Calculated properties

barium dititanate (C2)
functional: HSE06
computed smallest direct gap: 4.32 eV
bandgap calculated with spin–orbit coupling (SOC): 3.80 eV
theoretical density: 5.11 g/cm^3
ΔE vs. competing phases: 18 meV per atom
expt.: band gap = 3.4 eV (single crystal, optical absorption edge), density = 5.2 g/cm³ (monoclinic, single crystal)

stetindite (cerium(IV) silicate)
functional: HSEsol
computed smallest direct gap: 3.49 eV
bandgap calculated with spin–orbit coupling (SOC): 3.34 eV
theoretical density: 5.24 g/cm^3
ΔE vs. competing phases: 23 meV per atom

tetragonal gadolinium molybdate
functional: HSE06
computed smallest direct gap: 5.10 eV

chalcopyrite magnesium germanium phosphide
functional: HSEsol
computed smallest direct gap: 1.95 eV
bandgap calculated with spin–orbit coupling (SOC): 1.95 eV
theoretical density: 3.05 g/cm^3
ΔE vs. competing phases: 16 meV per atom
expt.: MgGeP2 (sphalerite, F-43m): band gap = 2.0 eV, density = 2.92 g/cm³ (298 K, X-ray)

MgCdGe2P4 (I-4)
functional: HSE06
computed smallest direct gap: 2.19 eV
theoretical density: 3.79 g/cm^3
ΔE vs. competing phases: -1 meV per atom

AgBSe2 (I-42d)
functional: r²SCANh
computed smallest direct gap: 2.69 eV
theoretical density: 6.03 g/cm^3
ΔE vs. competing phases: 46 meV per atom

europium thiosilicate (P21/m)
functional: HSE06
computed smallest direct gap: 2.04 eV

CaV4O9 (P4/n)
functional: HSE06
computed smallest direct gap: 3.98 eV

OSi2Sr6 (P21/c)
functional: HSE06
computed smallest direct gap: 0.66 eV

B1 silver fluoride
functional: HSE06
computed smallest direct gap: 3.05 eV
expt.: smallest direct gap = 4.63 eV (single crystal, direct transition at zone centre)

barium manganate(V) (R-3m)
functional: HSE06
computed smallest direct gap: 3.68 eV
bandgap calculated with spin–orbit coupling (SOC): 3.64 eV

Ca9O2Sn3 (P-3m1)
functional: HSE06
computed smallest direct gap: 0.63 eV

cubic barium stannate
functional: HSE06
computed smallest direct gap: 2.93 eV
bandgap calculated with spin–orbit coupling (SOC): 2.49 eV
expt.: smallest direct gap = 3.5 eV (cubic perovskite, approximate), band gap = 2.95 eV (cubic perovskite, single crystal, optical transmission)

chromyl fluoride (P21/c)
functional: HSE06
computed smallest direct gap: 4.21 eV

As4CdIn2Sn (I-42m)
functional: HSE06
computed smallest direct gap: 0.34 eV

AgKS (Pnma)
functional: HSE06
computed smallest direct gap: 3.24 eV
bandgap calculated with spin–orbit coupling (SOC): 3.18 eV